Calculations on S2MoO9 (Cmmm) with GGA-PBE yield a formation enthalpy of -0.61 eV atom⁻¹.
With PET-OMat-S (machine-learned potential), we obtain for AgInPI (R3m) a volume per atom of 25.4 Å³ per atom.
Calculations on ZrNb4TaN6 (P3m1) with GGA-PBE yield a calculated band gap Eg of 0.00 eV.
With WC, we obtain for chalcopyrite zinc germanium phosphide (+1.5% strain applied along the [001] axis) a volume per atom of 19.9 Å³ per atom. In experiments on unstrained ZnGeP2 (I-42d), the volume is 20.05 Å³/atom (diffraction).
Calculations on CdSnPAs (R3m) (-1.6% strain applied along the [0001] axis) with PET-OMat-S (machine-learned potential) yield a volume per atom of 28.1 Å³ per atom.
With LAK, we obtain for Ba4PbSn5O15 (P4/mmm) (+4.5% shear strain between [100] and [001]) a calculated band gap Eg of 1.97 eV.
With PET-MAD-S 1.6+D3(BJ) (machine-learned potential), we obtain for Bi2Sb2STe5 (Pm) (+4.5% strain applied along the [100] axis) a volume per atom of 32.7 Å³ per atom.
Calculations on CdHg2Zn3O6 (Cm) with DFT-LDA yield a volume per atom of 13.7 Å³ per atom.
With PET-MAD-S 1.6+D3(BJ) (machine-learned potential), we obtain for a sheet of BiSbTe3 a lowest optical phonon frequency at Γ (imaginary shown as negative) of 41.62 cm-1.
With GGA-PBEsol, we obtain for MnZnO3 (R32) (ε_biax = -1.5% in the (0001) plane) an εzz (z normal to the (0001) plane) of 1.493 %.
Calculations on Cd3ZnS3Se (R3m) with GGA-PBEsol (remark: doubtful) yield a static dielectric constant of 10.4.
Calculations on CoCuSbAs (P3m1) with r²SCAN yield a density of electronic states g(E) within roughly 0.2 eV on either side of the Fermi level of 0.614 states/eV per atom and an average Fermi velocity of 4.745 10⁵ m/s.
With r²SCAN, we obtain for Ga5P2As2Sb (R3m) (remark: doubtful: the gap is so narrow that the bands may be inverted) a hole effective mass mh* harmonically averaged over directions of 0.176 mₑ.
Calculations on tantalum pentoxide (I4/mmm) (at 10 GPa) with GGA-PBEsol yield a unit cell dimension a of 5.219 Å, a lattice parameter c of 9.097 Å, a calculated density of 5.923 g/cm^3, a ⟨dNN⟩ of 1.871 Å, a shortest Ta nearest-neighbour distance of 1.839 Å and a longest Ta bond length in the first coordination shell of 1.896 Å. As measured, Ta2O5 (rhombic) at ambient pressure has a density of 8.2 g/cm³.
Calculations on RbMg2AsSe (I-4m2) (-1.5% biaxial (001) strain at constant perpendicular cell length) with PBEsol+D3 yield a lowest optical phonon frequency at Γ (imaginary shown as negative) of 42.99 cm-1.
Calculations on Ba3MgNb2O9 (P-3m1) with r²SCAN yield a formation enthalpy of -3.22 eV atom⁻¹.